Simulation summary

When Al3InN4 in P3m1 is calculated with PBE+D3(BJ), the volume is 11.7 Å³ per atom.
When orthorhombic Al1 Re2 Sb1 Y2 in Amm2 is calculated with DFT (r2SCAN), the volume is 21.0 Å³ per atom.
When orthorhombic Al1 Ga1 Ti2 in Pmmm is calculated with DFT (PBE), the volume is 16.0 Å³ per atom.
We ran PET-OMat-S (machine-learned potential) on monoclinic Ge1 Hf1 N8 Sn4 in Pm and found that its volume is 16.3 Å³ per atom.
We ran MACE-MPA-0 (machine-learned potential) on tetragonal Cs1 K2 Na1 in P4/mmm and found that its volume is 73.8 Å³ per atom.
When monoclinic F8 Ge3 Sn1 in C2 is calculated with DFT (PBEsol), the volume is 16.1 Å³ per atom.
When triclinic Al1 As3 Ga4 In1 P3 in P1 is calculated with GFN1-xTB (tight binding), the volume is 23.1 Å³ per atom.
We ran PBE+D3(BJ) on rhombohedral Al3 Ga1 Mg1 O8 Zn1 in R3m and found that its volume is 9.9 Å³ per atom.
We ran PBE+U+D3(BJ) on HfTi3O8 in Immm and found that its volume is 11.1 Å³ per atom.
We ran DFT (PBE) on monoclinic Be4 S3 Se1 Te6 Zn6 in Pm and found that its volume is 23.4 Å³ per atom.
When orthorhombic Al2 Ga1 N3 in Cmc21 is calculated with DFT (PBEsol), the volume is 10.8 Å³ per atom.
We ran DFT (PBEsol) on rhombohedral C2 Si1 Zr1 in R3m and found that its volume is 13.1 Å³ per atom.
We ran MACE-MPA-0 (machine-learned potential) on CrTiHfN3 in I4mm and found that its volume is 10.2 Å³ per atom.
When rhombohedral Br1 I1 Pb1 in R3m is calculated with vdW-DF-cx, the volume is 38.4 Å³ per atom.
When hexagonal Ag1 B1 in P63/mmc is calculated with DFT (PBEsol), the volume is 12.3 Å³ per atom.
We ran vdW-DF-C09 on monoclinic Al4 Ba1 Ge2 Si2 Zr1 in P2/m and found that its volume is 21.2 Å³ per atom.
We ran PET-OMat-S (machine-learned potential) on ε-Au3In and found that its volume is 18.9 Å³ per atom. In experiments on it, the volume is 17.98 Å³/atom (diffraction).
We ran PET-MAD-S 1.6 (machine-learned potential) on trigonal Ag1 As2 La1 Zn1 in P3m1 and found that its volume is 22.7 Å³ per atom.
When orthorhombic Ge3 Mg1 O4 in Amm2 is calculated with rVV10, the volume is 15.2 Å³ per atom.
We ran DFT (LDA) on CsCl-type CsAu and found that its volume is 33.4 Å³ per atom. As measured, CsAu (Pm-3m) has a volume of 38.71 Å³/atom (diffraction).
When trigonal O8 Sn3 Ti1 in P3m1 is calculated with DFT (PBEsol), the volume is 27.6 Å³ per atom.
When ST12 Si is calculated with GFN1-xTB (tight binding), the volume is 20.2 Å³ per atom. In experiments on Si (Fd-3m), the volume is 20.02 Å³/atom (298 K, diffraction).
When rhombohedral Cu1 Pd1 Si4 in R-3m is calculated with PET-OMat-S (machine-learned potential), the volume is 15.6 Å³ per atom.
We ran DFT (PBE) on Sn4Ge3 in C2/m and found that its volume is 25.5 Å³ per atom.